Simulation summary

crystal  space group  case  functional  result  experiment
KHg$_2$InSe$_4$  #23  shear strain of +1.5% between the [100] and [010] directions  hybrid DFT (HSE06)  computed direct gap E$_g$,dir 2.398 eV  -
KPtO$_6$I  #149  -0.75% equibiaxial strain in (11$\bar{2}$0)  hybrid DFT (HSE06)  computed direct gap E$_g$,dir 3.917 eV  -
Al$_2$BAs$_3$  #119  at 4 GPa  r2SCANh  computed direct gap E$_g$,dir 1.724 eV  -
Cd$_2$SSe  #160  -  hybrid DFT (HSE06)  computed direct gap E$_g$,dir 1.646 eV  -
Sc$_4$GaN$_5$  #71  -  DFT (PBEsol)  computed direct gap E$_g$,dir 0.747 eV  -
BSe (boron monoselenide)  #164  keeping the BS lattice  GW (G0W0@HSE06)  computed direct gap E$_g$,dir 4.796 eV  -
spinel cadmium indate  -  +2.4% biaxial strain parallel to (111), zero out-of-plane strain  SOGGA11  computed direct gap E$_g$,dir 1.519 eV  -
vacancy-ordered double perovskite Rb2SeBr6  Fm-3m  -  r2SCAN+D3(BJ)  computed direct gap E$_g$,dir 2.447 eV  -
chalcopyrite AgAlS2  I-42d  +2.4% biaxial strain in the (110) plane  MGGAC  computed direct gap E$_g$,dir 2.904 eV  unstrained AgAlS2 (I-42d): band gap = 3.13 eV (single crystal, room-temperature gap)
PbZn$_2$SeTe$_2$  #8  -  hybrid DFT (HSE06)  computed direct gap E$_g$,dir 2.304 eV  -
BeHgCd2S4  R3m  on the lattice of BeHgZn2S4  DFT-LDA  computed direct gap E$_g$,dir 1.017 eV  -
Ca$_3$Ta$_2$O$_8$  #166  -  DD-RSH-CAM+SOC  computed direct gap E$_g$,dir 7.370 eV  -
B3P2Sb  P3m1  +1.5% biaxial strain in the (0001) plane  hybrid DFT (HSE06)  computed direct gap E$_g$,dir 2.109 eV  -
Ag$_2$CdGeS$_2$Se$_2$  #42  -  r2SCANh  computed direct gap E$_g$,dir 1.090 eV  -
In3GaP3As  Cm  -1.2% biaxial strain in the (001) plane  GW (G0W0@r2SCAN)  computed direct gap E$_g$,dir 1.159 eV  -
TiSiC2  P-4m2  -  evGW0@r2SCAN  computed direct gap E$_g$,dir 0.974 eV  -
MgHg4S5  R3m  -  hybrid DFT (HSE06)  computed direct gap E$_g$,dir 0.792 eV; hole effective mass m$_h$* harmonically averaged over directions 0.230 m_e  -
TiZrSnS$_6$  #8  -  HSE06+D3(BJ)  computed direct gap E$_g$,dir 1.339 eV  -
Sr$_2$OS  #166  keeping the Ba$_2$OS lattice  DD-RSH-CAM  computed direct gap E$_g$,dir 4.100 eV  -
Li2H4O2BrI  Pmm2  +0.5% uniaxial strain along [001]  GW (G0W0@r2SCAN)  computed direct gap E$_g$,dir 6.490 eV  -
MgO  P3m1  -  hybrid DFT (HSE06)  computed direct gap E$_g$,dir 5.219 eV  MgO (rock salt, Fm-3m): band gap = 7.83 eV
K$_4$IClBr$_2$  #82  -  DFT (PBEsol)  computed direct gap E$_g$,dir 3.997 eV  -
Li2Mg2SbAs  P4mm  -  PBEsol+D3  computed direct gap E$_g$,dir 0.752 eV  -
KLiS  #187  -  hybrid DFT (HSE06)  computed direct gap E$_g$,dir 3.753 eV  -
MgCdSSe  #25  +1.6% biaxial strain parallel to (010), zero out-of-plane strain  hybrid DFT (HSE06)  computed direct gap E$_g$,dir 2.573 eV  -
GeSi$_5$N$_8$  #216  uniaxial strain ε = +1.6% along [111]  hybrid DFT (HSE06)  computed direct gap E$_g$,dir 4.755 eV; strain energy 4.951 meV per atom; longitudinal stress in uniaxial tension (+) or compression (−) 11.67 GPa  -
Ga$_2$S$_3$ (gallium(III) sulfide)  #44  -  DFT-LDA  computed direct gap E$_g$,dir 1.382 eV  Ga2S3 (Cc): band gap = 3.2 eV
Pb$_2$Zn$_2$Se$_3$Te  #160  -  hybrid DFT (HSE06)  computed direct gap E$_g$,dir 1.697 eV; hole effective mass m$_h$* harmonically averaged over directions 0.569 m_e  -
B2PSb  R3m  -  CAM-B3LYP  computed direct gap E$_g$,dir 5.042 eV  -
Cd5S2Se3  R3m  -  M08-HX  computed direct gap E$_g$,dir 3.798 eV  -
Mg$_2$Cd$_3$S$_4$Se  #160  -1.5% equibiaxial strain in (10$\bar{1}$0)  DSH  computed direct gap E$_g$,dir 2.737 eV  -
LiAg$_2$SbS$_4$  #82  -  HSE12s  computed direct gap E$_g$,dir 2.172 eV  -